Simulation summary

Calculations on In2GaAl3N6 (P31m) with MACE-MPA-0+D3(BJ) (machine-learned potential) yield a shear modulus (Hill average) of 88.05 GPa, a Young's modulus (Hill average) of 225.8 GPa, an elastic constant C11 of 296.6 GPa, an elastic constant C12 of 119.5 GPa, an elastic constant C13 of 90.77 GPa and an elastic constant C33 of 359.4 GPa.
With DFT (PBEsol), we obtain for silver orthothiophosphate (Pmn21) a density of 4.855 g/cm³, a mean distance to the nearest neighbour of 2.221 Å, a lattice constant a of 7.554 Å, a lattice constant b of 6.763 Å, a lattice constant c of 6.466 Å and a mean distance from the Ag site to its 4 nearest neighbours of 2.508 Å. In the lab, it shows a = 7.647, b = 6.858, c = 6.506 Å (diffraction, on the paper's own axes).
Calculations on Hf3Nb3C2N4 (Cm) with r2SCAN meta-GGA yield a density of states within about 0.4 eV of the Fermi level of 0.323 states/eV per atom and an energy relative to the C2/m order with 50% unlike pairs of -5.096 meV/atom.
With DFT (PBEsol), we obtain for ordered Sn0.25Ge0.25Si0.5O2 (Cmmm) (at 20 GPa) a longest distance from O to its first shell of neighbours of 2.159 Å and a change in volume of -6.628 %.
Calculations on a sheet of HfVS2Se2 with HSE06 hybrid DFT yield a calculated band gap of 0.00 eV.
With DFT (PBE), we obtain for Mn5C2 (C2/c) a calculated band gap of 0.00 eV.
Calculations on InAlNSb (R3m) with PET-OMAD-S (machine-learned potential) yield a volume of 21.4 Å³/atom.
Calculations on Cs3LaBr6 (Fm-3m) with SevenNet-l3i5 (machine-learned potential) yield a lowest optical phonon at the zone centre (negative if imaginary) of -41.03 cm⁻¹.
Calculations on ordered Ga0.5Al0.5P0.5As0.5 (Pmm2) (-0.8% uniaxial strain along [010]) with DFT-LDA yield a calculated band gap of 1.06 eV.
With rev-vdW-DF2, we obtain for Al2TeSe (P63mc) a lowest optical phonon at the zone centre (negative if imaginary) of 19.00 cm⁻¹.
With r2SCAN meta-GGA, we obtain for WTiSi2 (Pmm2) (+1% biaxial strain in the (001) plane) a volume of 14.7 Å³/atom.
With DFT-LDA, we obtain for B20 RuGe a formation energy of -0.31 eV/atom.
Calculations on TiGe (P63/mmc) with RPBE (remark: doubtful) yield a mean Fermi velocity of 2.961 10⁵ m/s.
Calculations on SnSi2CGe2 (Imm2) (+2% biaxial strain in the (001) plane) with DFT (PBEsol) (remark: doubtful: the k-mesh, or the interpolation on it, may be too coarse) yield a density of states within about 0.2 eV of the Fermi level of 0.217 states/eV per atom.
With DFT (PBEsol), we obtain for rock salt rubidium chloride (Fm-3m) (-1.5% biaxial strain in the (001) plane) an energy relative to the unstrained cell of 2.556 meV/atom and a mean in-plane stress, positive in tension of -0.729 GPa.
With vdW-DF-cx, we obtain for InCu2 (P-3m1) (on the lattice of AgCu2) a density of states within about 0.2 eV of the Fermi level of 0.291 states/eV per atom.
Calculations on Hf3GeO8 (P-4m2) with r²SCAN0 yield a calculated smallest direct gap of 3.673 eV.
With DFT (PBEsol), we obtain for Sb6AlP4As3 (R3m) a density of 4.355 g/cm³, a mean distance to the nearest neighbour of 2.576 Å, a lattice constant a of 3.798 Å, a lattice constant c of 101.3 Å and a mean distance from the Sb site to its 4 nearest neighbours of 2.876 Å.
With DFT (PBE), we obtain for cubic perovskite cesium trifluorostannate a volume of 22.6 Å³/atom. In the lab, CsSnF3 (P21/c) shows a volume of 22.72 Å³/atom (296 K, diffraction).
With DFT (PBEsol), we obtain for ordered Mg0.5Cd0.5Te (I-42d) (+3% uniaxial strain along [001]) (remark: without LO-TO splitting) a highest zone-center phonon frequency of 258 cm-1.
With DFT-LDA, we obtain for Pt3Pd4NiSi8 (Pm) a formation energy of -0.67 eV/atom.
Calculations on Ti3Mo5CN7 (Cm) (+2.4% biaxial strain in the (010) plane) with DFT (PBE) yield a longest distance from Ti to its first shell of neighbours of 2.229 Å and a strain normal to the (010) plane of -1.577 %.
Calculations on Hf2ZrNiSi4 (Pm) (+1% uniaxial strain along [010]) with optB88-vdW yield a calculated band gap of 0.00 eV.
With r²SCAN+rVV10, we obtain for Ga3Al (I4/mmm) (at 16 GPa) a density of states within about 0.2 eV of the Fermi level of 0.365 states/eV per atom.
Calculations on TaVSe5 (Pm) with DFT (PBEsol) yield a density of states within about 0.2 eV of the Fermi level of 0.655 states/eV per atom.
With HSE06@PBE, we obtain for a 2D sheet of ordered WS1.5Se0.5 (-1.5% uniaxial strain along a shortest lattice vector) a calculated band gap of 2.42 eV.
With DFT (PBEsol), we obtain for aluminium (-2% uniaxial strain along [111]) a density of states within about 0.2 eV of the Fermi level of 0.388 states/eV per atom, a mean Fermi velocity of 14.71 10⁵ m/s, an energy relative to the unstrained cell of 1.975 meV/atom and a uniaxial stress, positive in tension of -2.317 GPa.
Calculations on PbSrHf2O6 (P4/mmm) (at 3 GPa) with PET-OMat-S (machine-learned potential) yield a bulk modulus of 177 GPa.
Calculations on Cs2PbGeI6 (Fm-3m) (+3% biaxial strain in the (001) plane) with PET-OMat-S (machine-learned potential) yield a volume of 50.0 Å³/atom.
With PET-OMAD-S (machine-learned potential), we obtain for zinc gallium sulfide (Ama2) a formation energy of -0.74 eV/atom.
Calculations on delta-iron monoselenide (+1.5% biaxial strain in the (0001) plane) with DFT (PBE) yield a lattice constant a of 3.885 Å, a lattice constant c of 4.981 Å, a density of 6.879 g/cm³, a mean distance to the nearest neighbour of 2.528 Å, a shortest distance from Fe to its first shell of neighbours of 2.490 Å and a longest distance from Fe to its first shell of neighbours of 2.565 Å. In the lab, unstrained FeSe (NiAs type (B8), P63/mmc) shows a = 3.63, c = 5.92 Å. In the lab, unstrained FeSe (hexagonal, P63/mmc) shows a density of 6.7 g/cm³ (298 K).
With PET-OMAD-S (machine-learned potential), we obtain for Cs2PbF6 (Fm-3m) (at 0.5 GPa) a volume of 21.2 Å³/atom.